Calculated properties

Task: estimate the PET-OMat-S (machine-learned potential) result for InBi (indium bismuthide) in #129.
Answer: C44 16.81 GPa, Poisson's ratio (Hill) 0.369, longitudinal wave velocity of the polycrystalline aggregate 2.512 km/s, isotropic aggregate V_S 1.145 km/s and Debye characteristic temperature from elastic data 121.8 K
As measured, InBi (P4/nmm) has a Debye temperature of 120 K (single crystal, calorimetric, adiabatic heat-pulse calorimetry).

Q: What does revPBE give for Rb2N2O3S3 in #6?
A: The enthalpy of formation is -0.57 eV per atom.

Q: What does SevenNet-0 (machine-learned potential) give for Ta5TiC6 in C2/m?
A: The incompressibility is 299 GPa.

Q: What does DFT (PBE) give for PtSi (platinum silicide) in #216?
A: The enthalpy of formation is -0.40 eV per atom.
Experimentally, PtSi (Pnma) has a formation enthalpy of -120 kJ/mol (298.15 K).

Q: What does DFT (PBE) give for ordered Hf0.5Zr0.5GeO4 in #82 ((001)-plane biaxial strain: -0.8%) (remark: doubtful)?
A: The m_h* (harmonic average over directions) is 1.480 m_e.

Q: What does DFT (PBEsol) give for Ag7Zn in #25?
A: The density is 10.44 g cm⁻³, the average nearest-neighbor distance ⟨d_NN⟩ is 2.802 Å, the a is 2.868 Å, the cell length b is 4.655 Å, the cell parameter along the c axis is 9.778 Å and the avg. NN distance at the Zn site (12 neighbors) is 2.820 Å.

Q: What does DFT (PBE) give for Ca3ZnF8 in Cmmm (-1.2% biaxial strain in the (100) plane)?
A: The strain-induced change in total energy is 2.313 meV atom⁻¹ and the mean in-plane stress (negative in compression) is -2.049 GPa.

Q: What does DFT (PBE) give for CoPt2Ni in I-4m2 (remark: doubtful: it includes the strain energy of another functional's geometry)?
A: The enthalpy of formation is -0.05 eV per atom.